Compound  Symmetry  Case  Method  Result  lab value
monoclinic ordered Mg₀.₅Hg₀.₅Se  Pm  +1% equibiaxial strain in (001)  PBEsol  length of lattice vector a 6.057 Å; b-axis lattice constant 4.342 Å; c lattice constant 12.68 Å; crystallographic density Dx 5.720 g/cm3; average nearest-neighbor distance 2.600 Å; minimum first-shell distance around Mg 2.575 Å  -
bismuth chloride  -  free-standing 2D crystal  PBE  length of lattice vector a 7.106 Å; average nearest-neighbor distance 2.751 Å; thickness between the outermost atoms 3.136 Å; minimum first-shell distance around Cl 2.751 Å; longest Cl–neighbour distance in the first coordination sphere 2.751 Å  -
orthorhombic TaTiSi₄  F222  -3% equibiaxial strain in (001)  PBE  length of lattice vector a 4.674 Å; b-axis lattice constant 8.085 Å; c lattice constant 8.754 Å; crystallographic density Dx 6.850 g/cm3; average nearest-neighbor distance 2.548 Å; minimum first-shell distance around Ta 2.596 Å  -
monoclinic NiTi₂HfSi₄  Pm  20 GPa  PBEsol  length of lattice vector a 4.916 Å; b-axis lattice constant 3.832 Å; c lattice constant 5.685 Å; crystallographic density Dx 7.116 g/cm3; average nearest-neighbor distance 2.396 Å; minimum first-shell distance around Ti 2.491 Å  -
monoclinic Sc₂Cu₂S₃Se  C2  0.5 GPa  PBEsol  length of lattice vector a 12.47 Å; b-axis lattice constant 5.502 Å; c lattice constant 5.336 Å; crystallographic density Dx 3.896 g/cm3; average nearest-neighbor distance 2.334 Å; minimum first-shell distance around Sc 2.432 Å  -
hexagonal TiSiC₂  P6₃mc  uniaxially strained by -1.5% along [1-100]  PBE  length of lattice vector a 3.203 Å; c lattice constant 10.47 Å; crystallographic density Dx 3.534 g/cm3; average nearest-neighbor distance 1.919 Å; minimum first-shell distance around C 1.887 Å; longest C–neighbour distance in the first coordination sphere 2.121 Å  -
hexagonal PtFeAs  P-62m  -2.4% equibiaxial strain in (0001)  PBE  length of lattice vector a 7.205 Å; c lattice constant 2.976 Å; crystallographic density Dx 12.13 g/cm3; average nearest-neighbor distance 2.473 Å; minimum first-shell distance around Fe 2.488 Å; longest Fe–neighbour distance in the first coordination sphere 2.976 Å  -
cobalt(II) iodide  -  free-standing 2D crystal  PBEsol  length of lattice vector a 3.785 Å; average nearest-neighbor distance 2.608 Å; thickness between the outermost atoms 2.847 Å  -
ordered Hf₀.₅Zr₀.₅S₂  -  free-standing 2D crystal, +3.6% uniaxial strain along the shortest lattice vector  PBE  length of lattice vector a 3.807 Å; b-axis lattice constant 6.317 Å; average nearest-neighbor distance 2.556 Å; thickness between the outermost atoms 2.845 Å; minimum first-shell distance around S 2.548 Å; longest S–neighbour distance in the first coordination sphere 2.596 Å  -
orthorhombic cobalt monoboride  Pnma  -  r2SCAN  length of lattice vector a 5.116 Å; b-axis lattice constant 3.044 Å; c lattice constant 3.886 Å; crystallographic density Dx 7.654 g/cm3; average nearest-neighbor distance 1.951 Å; minimum first-shell distance around Co 2.066 Å  a = 5.25, b = 3.042, c = 3.956 Å (powder X-ray diffraction, on the paper's own axes), density = 7.25 g/cm³ (291 K)
cubic V₂Y₂O₇  Fd-3m  -  PBE+U  length of lattice vector a 10.11 Å  a = 10.014 Å (X-ray diffraction)
monoclinic ordered Al₀.₅Ga₀.₅As  Cm  -  PBEsol  length of lattice vector a 6.947 Å; b-axis lattice constant 4.011 Å; c lattice constant 6.601 Å; crystallographic density Dx 4.452 g/cm3; average nearest-neighbor distance 2.460 Å  -
orthorhombic Ru₃Mo  Imm2  uniaxially strained by +0.75% along [001]  PBEsol  length of lattice vector a 2.711 Å; b-axis lattice constant 8.595 Å; c lattice constant 4.741 Å; crystallographic density Dx 12.00 g/cm3; average nearest-neighbor distance 2.645 Å; minimum first-shell distance around Ru 2.642 Å  -
cubic perovskite potassium nickel trifluoride  -  -  PBE  length of lattice vector a 4.060 Å; crystallographic density Dx 3.842 g/cm3; average nearest-neighbor distance 2.198 Å; minimum first-shell distance around K 2.871 Å; longest K–neighbour distance in the first coordination sphere 2.871 Å  a = 4.013 Å (E2_1 (perovskite type)), density = 3.99 g/cm³ (perovskite)
monoclinic Al₂In₂HgCdO₈  Pm  -  PBE  length of lattice vector a 5.805 Å; b-axis lattice constant 3.352 Å; c lattice constant 9.405 Å; crystallographic density Dx 6.719 g/cm3; average nearest-neighbor distance 2.019 Å; lattice parameter β (conventional cell) 101.9 degrees  -
Ca5Cr2BiO10  I4/mmm  -  PBE+U  length of lattice vector a 5.260 Å; c lattice constant 17.17 Å  -
Al4PAs3  Amm2  +2.25% biaxial strain in the (001) plane  PBE  length of lattice vector a 4.107 Å; b-axis lattice constant 8.212 Å; c lattice constant 11.10 Å; crystallographic density Dx 3.226 g/cm3; average nearest-neighbor distance 2.457 Å; minimum first-shell distance around Al 2.429 Å  -
rhombohedral Ta₂VTi₂C₅  R-3m  -  PBE  length of lattice vector a 3.091 Å; c lattice constant 37.66 Å; crystallographic density Dx 9.088 g/cm3; average nearest-neighbor distance 2.174 Å; minimum first-shell distance around C 2.131 Å; longest C–neighbour distance in the first coordination sphere 2.217 Å  -
cubic palladium diantimonide  Pa-3  -  PBE  length of lattice vector a 6.562 Å; crystallographic density Dx 8.224 g/cm3; average nearest-neighbor distance 2.717 Å  a = 6.45 Å (C2 (pyrite type), diffraction), density = 8.625 g/cm³ (pyrite, 298 K)
Li2PbHfSe4  Pmm2  at 3 GPa  PBEsol  length of lattice vector a 3.822 Å; b-axis lattice constant 5.387 Å; c lattice constant 8.245 Å; crystallographic density Dx 6.998 g/cm3; average nearest-neighbor distance 2.661 Å; minimum first-shell distance around Se 2.618 Å  -
ZrW4Ti3Si8  Pm  -0.75% uniaxial strain along [100]  PBE  length of lattice vector a 6.068 Å; b-axis lattice constant 4.019 Å; c lattice constant 9.779 Å; crystallographic density Dx 8.320 g/cm3; average nearest-neighbor distance 2.529 Å; minimum first-shell distance around Si 2.493 Å  -
orthorhombic RuCr₂B₂  Cmcm  -  PBE  length of lattice vector a 2.895 Å; b-axis lattice constant 9.987 Å; c lattice constant 13.25 Å  -
rhombohedral ordered InTe₀.₅S₀.₅  R-3m  1.5 GPa  PBE  length of lattice vector a 4.211 Å; c lattice constant 20.42 Å; crystallographic density Dx 6.184 g/cm3; average nearest-neighbor distance 2.920 Å; minimum first-shell distance around Te 3.074 Å; longest Te–neighbour distance in the first coordination sphere 3.074 Å  -
ordered WS₀.₅Se₁.₅  -  free-standing 2D crystal, -0.8% in-plane uniaxial strain perpendicular to the shortest lattice vector  r2SCAN  length of lattice vector a 3.288 Å; b-axis lattice constant 5.635 Å; average nearest-neighbor distance 2.468 Å; thickness between the outermost atoms 3.386 Å; minimum first-shell distance around Se 2.524 Å; longest Se–neighbour distance in the first coordination sphere 2.538 Å  -
monoclinic In₆ZnSiN₈  Pm  -  PBEsol  length of lattice vector a 6.141 Å; b-axis lattice constant 3.383 Å; c lattice constant 11.07 Å; crystallographic density Dx 6.458 g/cm3; average nearest-neighbor distance 2.022 Å; lattice parameter β (conventional cell) 90.01 degrees  -
tetragonal Nb₂CaSrO₆  P4/mmm  -  PBE  length of lattice vector a 4.042 Å; c lattice constant 8.083 Å; crystallographic density Dx 5.149 g/cm3; average nearest-neighbor distance 2.182 Å  -
K2TlScBr6  Fm-3m  at 8 GPa  PBEsol  length of lattice vector a 10.54 Å; crystallographic density Dx 4.579 g/cm3; average nearest-neighbor distance 2.769 Å; minimum first-shell distance around K 3.729 Å; longest K–neighbour distance in the first coordination sphere 3.729 Å; relative volume variation -20.79 %  -
trigonal ordered WS₁.₂₅Se₀.₇₅  P3m1  -  PBE+D3(BJ)  length of lattice vector a 3.198 Å; c lattice constant 24.74 Å; crystallographic density Dx 8.581 g/cm3; average nearest-neighbor distance 2.441 Å; minimum first-shell distance around Se 2.526 Å; longest Se–neighbour distance in the first coordination sphere 2.527 Å  -
epsilon-iron  -  -  PBEsol  length of lattice vector a 2.428 Å; c lattice constant 3.840 Å; crystallographic density Dx 9.462 g/cm3; average nearest-neighbor distance 2.377 Å  Fe (Im-3m): density = 7870 kg/m³, or 7.87 g/cm³ (at STP)
InGa3O6  Cm  at 12 GPa  PBEsol  length of lattice vector a 10.96 Å; b-axis lattice constant 3.023 Å; c lattice constant 6.383 Å; crystallographic density Dx 6.825 g/cm3; average nearest-neighbor distance 1.901 Å; minimum first-shell distance around In 2.017 Å  -
tetragonal MgReSbBi  I4/mmm  1 GPa  PBEsol  length of lattice vector a 4.281 Å; c lattice constant 19.12 Å; crystallographic density Dx 10.26 g/cm3; average nearest-neighbor distance 2.902 Å; minimum first-shell distance around Re 2.812 Å; longest Re–neighbour distance in the first coordination sphere 3.027 Å  -
Sm2Mn2Fe15  R-3m  -  PBE  length of lattice vector a 8.358 Å; c lattice constant 12.36 Å  -